Fe3RhN (Pm-3m), +0.8% biaxial strain in the (111) plane
functional: DFT (r2SCAN)
remark: doubtful
average volume per atom: 11 Å³/atom

YSc2In2N5 (Imm2), -1% uniaxial strain along [100]
functional: SevenNet-l3i5 (machine-learned potential)
strain energy per atom: 1.058 meV/atom
uniaxial stress σ (positive in tension): -2.655 GPa

In2AlP2Sb (Imm2, no. 44), on the lattice of In2AlAs2Sb
functional: DFT (PBEsol)
remark: without LO-TO splitting
highest optical phonon frequency at Γ: 340 cm⁻¹

TaSSe (P63mc, no. 186)
functional: revTPSS
density of states within about 0.2 eV of the Fermi energy: 0.784 states/eV per atom

Ag3In3Sn2 (Pmm2, no. 25), at 4 GPa
functional: DFT (PBE)
average volume per atom: 22 Å³/atom

CoAgCu (P3m1, no. 156), -4.5% biaxial strain in the (0001) plane, other dimensions held
functional: DFT (PBE)
net spin moment: 0.0 μ_B/atom

GeTe (Ibam, no. 72)
functional: DFT-LDA
remark: doubtful: it includes the strain energy of another functional's geometry
ΔH_f: 0.1 eV/atom
experiment: GeTe (R3m): formation enthalpy = -49.6 kJ/mol (at 298 K)

Fe2CoPd (P-6m2, no. 187)
functional: DFT (PBEsol)
density of states within about 0.2 eV of the Fermi energy: 1.155 states/eV per atom
⟨v_F⟩: 2.429 10⁵ m/s
degree of spin polarisation around E_F: -66.61 %
highest spin moment of any atom: 2.607 Bohr magnetons

Tl2CdGeTe4 (I-42m)
functional: DFT (PBEsol)
remark: without LO-TO splitting
highest optical phonon frequency at Γ: 213 cm⁻¹

TaP (P-6m2, no. 187), on the lattice of MoP
functional: optB88-vdW
bulk modulus: 278 GPa
experiment: unstrained TaP (I41md): bulk modulus = 225 GPa (synchrotron XRD in a diamond anvil cell)

Pb3ZrTi2O9 (Pm, no. 6), +1.6% biaxial strain in the (010) plane, other dimensions held
functional: DFT (PBE)
strain energy per atom: 2.938 meV/atom
mean in-plane stress σ_∥ (positive = tensile): 2.333 GPa

wurtzite SiGe (P63mc), +1.2% biaxial strain in the (0001) plane
functional: DFT-LDA
computed E_gap: 0.4 eV
experiment: Si0.5Ge0.5 (alloy, amorphous): optical gap = 1.43 eV (film, hydrogenated a-Si,Ge:H, about 50 at.% Ge, magnetron sputtered, Tauc plot)

LuInSi2O7 (C2, no. 5)
functional: DFT (PBEsol)
ΔH_f: -2.8 eV/atom

InGaSSe, freestanding sheet, -1% uniaxial strain along a shortest lattice vector
functional: DFT (PBE)
electron band mass: 0.20 m_e

ZnSe (P6222)
functional: PBE0@PBE
computed E_g^dir: 2.328 eV
experiment: ZnSe (F-43m): band gap = 2.58 eV (298 K, direct)

ErGd2Pt2Al9 (Immm)
functional: PBE+U
ΔH_f: -0.7 eV/atom

RuCuAl4 (P4/mmm)
functional: PET-OMat-S (machine-learned potential)
average volume per atom: 17 Å³/atom

K2PbCuI6 (Fm-3m, no. 225)
functional: revPBE
remark: doubtful
density of states within about 0.2 eV of the Fermi energy: 0.479 states/eV per atom

Ta2Si (I4/mcm, no. 140), +1% biaxial strain in the (100) plane
functional: MACE-MPA-0 (machine-learned potential)
strain energy per atom: 3.474 meV/atom
mean in-plane stress σ_∥ (positive = tensile): 3.419 GPa

HfZrO4 (P-4m2, no. 115), -2.25% biaxial strain in the (001) plane
functional: HSE06@PBE
computed E_gap: 6.4 eV

Zr2FePd3 (R-3m, no. 166)
functional: EAM (force field)
bulk modulus: 202 GPa

CuW (P4/mmm, no. 123)
functional: DFT-LDA
lowest Γ-point phonon frequency excluding acoustic modes (imaginary reported as negative): 158.3 cm⁻¹

anatase TiO2, +0.5% biaxial strain in the (110) plane
functional: RPBE
computed E_gap: 2.1 eV
experiment: unstrained TiO2 (anatase, I41/amd): band gap = 3.2 eV (bulk)

NaSbO2 (P4mm, no. 99)
functional: DFT-LDA
computed E_gap: 1.1 eV

K6ZnSe4 (P63mc, no. 186), at 0.5 GPa
functional: PET-MAD-S 1.6 (machine-learned potential)
average volume per atom: 32 Å³/atom

ZrNb2TiSi4 (Pmm2)
functional: DFT (PBEsol)
ΔH_f: -0.5 eV/atom

GeSi9C4 (Cm, no. 8)
functional: DFT (r2SCAN)
unit cell dimension a: 15.03 Å
lattice parameter b: 3.394 Å
c-axis lattice parameter: 8.458 Å
density: 3.120 g/cc
mean NN distance: 1.960 Å
lattice parameter β (conventional cell): 112.9 deg

GeSe, freestanding sheet
functional: DFT (PBE)
computed E_g^dir: 1.157 eV

SiGe3 (P-6m2, no. 187)
functional: DFT (PBE)
average volume per atom: 23 Å³/atom

TaW3S4Se4 (P3m1, no. 156), -1.5% uniaxial strain along [1-100], other dimensions held
functional: GFN1-xTB (tight binding)
computed E_gap: 0.0 eV

Ta3NbP4 (P3m1, no. 156)
functional: DFT (PBE)
average volume per atom: 19 Å³/atom

CsCl-type InRh (Pm-3m, no. 221)
functional: DFT (PBE)
density of states within about 0.2 eV of the Fermi energy: 0.560 states/eV per atom
⟨v_F⟩: 4.069 10⁵ m/s